- RbK4CuSb2 (R-3m): PBEsol+D3 volume 34.5 Å³ per atom
- Ni₅Cr (Cmmm): r2SCAN+rVV10 volume 10.7 Å³ per atom
- Cd₃STe₂ (Imm2): PBEsol+D4+SOC volume 30.0 Å³ per atom
- ordered Si₀.₅Ge₀.₁₂₅Sn₀.₃₇₅ (Pmm2), under 0.5 GPa pressure: r²SCAN volume 25.3 Å³ per atom
- MgRuGa (Pmmm), +0.8% biaxial strain in the (100) plane: SG4 volume 18.1 Å³ per atom
- ordered ZnSe₀.₅Te₀.₅ (Pmc2₁): GGA-PBEsol volume 25.0 Å³ per atom
- ordered Ge₀.₅Si₀.₅O₂ (I4₁md), uniaxially strained by -1% along [110]: GGA-PBEsol volume 8.6 Å³ per atom
- ordered Ta₀.₅Nb₀.₅P (Pmm2), (010)-plane biaxial strain: +1.5%: PET-OMat-S (machine-learned potential) volume 16.3 Å³ per atom
- In3B2P2Sb3 (R3m): PET-OMAD-S (machine-learned potential) volume 23.6 Å³ per atom
- SrNi2Sb2 (P-3m1): HSE12s volume 23.2 Å³ per atom
- CdKP (P6₃/mmc): LDA volume 25.6 Å³ per atom
- chalcopyrite-type SnZnSb₂, (001)-plane biaxial strain: +2.4%: GGA-PBEsol volume 31.7 Å³ per atom
- Ti3Zn2Cd (Cmmm): PET-OMat-S (machine-learned potential) volume 16.7 Å³ per atom
- B3 BeTe, uniaxially strained by -1% along [001]: vdW-DF3-opt2 volume 22.0 Å³ per atom
- PdPtLa₂P₂ (P-6m2): HSE volume 21.0 Å³ per atom
- YCuZnAl2 (I4mm): r2SCAN+SOC volume 17.6 Å³ per atom
- bcc SF₆, under 2 GPa pressure: rVV10 (remark: doubtful: two programs disagree under rVV10) volume 12.5 Å³ per atom; vs experiment: SF6 (C2/m) at ambient pressure: volume = 12.64 Å³/atom (diffraction)
- GaAl₂PdSr₂ (P-6m2): r²SCAN volume 26.2 Å³ per atom
- C₂INO (P-1): HSE06+D3 volume 23.0 Å³ per atom
- W₄Ta (R-3m): OFR2 volume 16.1 Å³ per atom
- PtS2 (P63mc): r2SCAN+D3(BJ) volume 19.2 Å³ per atom; vs experiment: PtS2 (P-3m1): volume = 18.26 Å³/atom (diffraction)
- Hf4AlN2Te (P-6m2): GGA-PBEsol volume 16.0 Å³ per atom
- Zn₄Mg₂Se₃Te₃ (P3m1): r2SCAN+rVV10 volume 26.6 Å³ per atom
- Ga₆N₂SbAs₃ (P1): GGA-PBEsol volume 19.0 Å³ per atom
- ZrHfN₂O (I4mm), uniaxially strained by +0.5% along [110]: GGA-PBEsol volume 17.4 Å³ per atom
- ordered In₀.₇₅Ga₀.₂₅Se₀.₇₅S₀.₂₅ (Cm), uniaxially strained by +0.5% along [001]: HSE06+D3(BJ) volume 26.3 Å³ per atom
- Co3AgC (Pm-3m): HSE (remark: doubtful) volume 11.8 Å³ per atom
- Hf₄C₂SbTe (P-6m2): r²SCAN volume 17.5 Å³ per atom
- ordered PbS₀.₂₅Se₀.₅Te₀.₂₅ (P4/mmm), (001)-plane biaxial strain: +0.5%: GFN1-xTB (tight binding) volume 26.7 Å³ per atom
- Au₅W (R32): r²SCAN volume 17.1 Å³ per atom
- RbCsHOCl (P1), (001)-plane biaxial strain: +0.75%: GAM volume 29.0 Å³ per atom
- WLu₅YO₁₂ (P1): PET-OMAD-S (machine-learned potential) volume 13.0 Å³ per atom